DFT results

At the PET-OMat-S (machine-learned potential) level, tetragonal BaTiO3 [P4mm] shows an atomic volume of 13.5 Å³ per atom. Experimentally, it has a volume of 12.85 Å³/atom (diffraction).

According to PET-OMat-S (machine-learned potential), the Ir-Cd-Sn compound IrCd2Sn2 [Aea2, No. 41] (1:1 superlattice) has a G_VRH of 8.79 GPa, a Hill Young's modulus EH of 25.19 GPa, a highest Gamma-point phonon wavenumber of the calculated cell of 165.6 cm^-1, a polycrystalline Poisson's ratio ν (Hill average) of 0.432, an aggregate compressional wave velocity VP of 2.864 km/s and a transverse sound velocity vt of the polycrystalline aggregate of 0.988 km/s.

According to evGW0@PBEsol, Y2CSe [R3m] has a calculated band-gap energy of 0.80 eV.

According to LAK, PtSnO [Pca21] (remark: doubtful: it includes the strain energy of another functional's geometry) has an E_f of -0.83 eV per atom.

At the PBEsol level, Ru3Co2Ni [P3m1] shows a length of lattice vector a of 2.626 angstrom, a unit-cell edge length c of 12.15 angstrom, a mass density of 10.98 g/cm3, a mean nearest-neighbor separation of 2.498 angstrom and a mean Ni–neighbor distance (12 nearest neighbors) of 2.566 angstrom.

According to r²SCAN, the Li-Mg-Y-Ag compound LiMgYAg [Pmm2, No. 25] (2:2 superlattice) has an atomic volume of 21.7 Å³ per atom.

According to PBEsol+DMFT, the Fe-Co-Ga compound Fe2CoGa4 [I4/mmm, No. 139] has a maximum long-time d-shell magnetic moment in the paramagnetic phase of 0.347 μB, a largest instantaneous d-electron local moment of 1.739 μB and a quasiparticle mass enhancement of 1.469.

At the HSE06 level, the Ba-Ca-Mg-Cd compound Ba2Ca2Mg3Cd [Cmm2, No. 35] (2:2 superlattice) shows a calculated band-gap energy of 0.00 eV.

According to PBEsol, Nb5RuSiGe [P-4m2, No. 115] (2:2 superlattice) has a DOS within ~0.4 eV of EF of 0.507 states/eV per atom, a G_VRH of 109.7 GPa, a Hill Young's modulus EH of 280.6 GPa, a C11 of 376.4 GPa, a C12 of 124.7 GPa and a C13 of 121.2 GPa.

At the r²SCAN level, the cesium silver cadmium selenide CsAgCdSe2 [I-4m2, No. 119] shows an E_f of -0.85 eV per atom.

At the r²SCAN level, zinc-blende BP [F-43m, No. 216] shows an average electron effective mass of 0.30 m0. In the lab, it shows an electron mass of 0.67 m_e (zincblende, 300 K).

At the HSE03 level, Zr2CN [P4/mmm, No. 123] (1:1 superlattice) shows a calculated band-gap energy of 0.00 eV.